Simulation summary

2H-Ge by r2SCAN => volume per atom 22.8 Å³ per atom [lab value: Ge (Fd-3m): volume 22.64 Å³/atom (298 K, diffraction)]
rhombohedral Zn4SSeTe2 (#160) by Stillinger-Weber (force field) => volume per atom 24.9 Å³ per atom
BeMgGeTe4 (I-4) by WC => volume per atom 29.3 Å³ per atom
Cd2Zn2TeS3 (Cm) by r2SCAN => volume per atom 24.5 Å³ per atom
rhombohedral In3GaTe6 (#146) by SevenNet-0 (machine-learned potential) => volume per atom 32.2 Å³ per atom
BaAsF (Cmcm) by HSE06 => volume per atom 24.3 Å³ per atom
monoclinic Sn4CO (#10) by HSEsol => volume per atom 19.1 Å³ per atom
BaAl2Sn3 (P6/mmm) by r2SCAN => volume per atom 28.2 Å³ per atom
monoclinic AlSi3C3N (#6) by PBEsol => volume per atom 10.4 Å³ per atom
rhombohedral Mg2Hg2S3Se (#160) by HISS => volume per atom 24.8 Å³ per atom
MgTi2Au3 (P4/mmm) by SOGGA => volume per atom 16.5 Å³ per atom
tetragonal SnSi3 (#115), at 2 GPa by HSE06 => volume per atom 22.7 Å³ per atom